Measurements on unstrained NiSi (Pnma) find a volume of 12.09 Å³/atom (diffraction).
Task: estimate the r2SCAN result for orthorhombic NiSi in Pnma, #62 (+3% biaxial strain in the (001) plane).
Answer: average volume per atom 12.3 Å3/atom

Task: estimate the LDA result for Pb4SnSe5 in I4/mmm (+0.75% shear strain between [100] and [001]).
Answer: computed electronic band gap 0.00 eV

Q: What does PET-OMAD-S (machine-learned potential) give for AlN7Sc6 in R-3m, #166?
A: The arithmetic mean of the Voigt and Reuss shear moduli is 155.3 GPa, the Young's modulus (Voigt–Reuss–Hill average) is 369.7 GPa, the stiffness matrix element C11 is 413.5 GPa, the stiffness matrix element C12 is 94.60 GPa, the stiffness matrix element C13 is 86.11 GPa and the stiffness matrix element C33 is 427.9 GPa.

Task: estimate the rev-vdW-DF2 result for MoS2Se2W in P-6m2, #187.
Answer: mh* (harmonic average over directions) 0.791 m0

Q: What does LDA give for Al2B3N2P3 in Cm, #8 (+1.5% uniaxial strain along [010])?
A: The mean density of states in a window of roughly ±0.2 eV centred on EF is 0.119 states/eV per atom and the uniaxial stress σ (positive in tension) is 4.509 GPa.

Q: What does r2SCAN+rVV10 give for FeNi2O4 in Fd-3m, #227 (remark: doubtful)?
A: The mean density of states in a window of roughly ±0.4 eV centred on EF is 0.767 states/eV per atom.

Task: estimate the TPSS result for Al2O6SrTi in P4/mmm, #123.
Answer: average electron effective mass 0.89 m0

Task: estimate the PBE result for RuIrNiAl in R3m.
Answer: E_f -0.14 eV/atom

Task: estimate the PBEsol result for BiLi2NbO6 in Fm-3m, #225.
Answer: computed min. direct gap 0.983 eV

Task: estimate the GFN1-xTB (tight binding) result for B3GaP4 in Cm, #8 (remark: without LO-TO splitting).
Answer: highest-frequency Γ mode without LO–TO splitting 715 1/cm

Task: estimate the PBE result for cubic perovskite HfO3Sr (remark: doubtful).
Answer: mh* (harmonic average over directions) 1.265 m0

Q: What does PBE+D3(BJ) give for TaReS2Te2 in P3m1?
A: The density is 9.076 g cm⁻³, the avg. NN distance rNN is 2.535 angstrom, the lattice parameter a is 3.402 angstrom, the c-axis lattice parameter is 12.53 angstrom and the mean distance between the tantalum site and the 6 closest atoms is 2.619 angstrom.

Q: What does r2SCAN+rVV10 give for BrNbP in P3m1, #156?
A: The mean density of states in a window of roughly ±0.2 eV centred on EF is 0.826 states/eV per atom and the mean Fermi velocity ⟨vF⟩ is 3.091 10⁵ m/s.

Q: What does PBE+D3(BJ) give for S2Se2VZr in P-3m1, #164?
A: The density is 5.040 g cm⁻³, the avg. NN distance rNN is 2.529 angstrom, the lattice parameter a is 3.491 angstrom, the c-axis lattice parameter is 11.37 angstrom and the mean distance between the vanadium site and the 6 closest atoms is 2.410 angstrom.

Q: What does rSCAN give for CoNiW2 in P4/mmm, #123 (remark: not the ground state)?
A: The computed electronic band gap is 0.00 eV.

Q: What does GW (G0W0@PBE) give for ordered In0.5Al0.5Sb in P-4m2, #115?
A: The computed electronic band gap is 1.10 eV.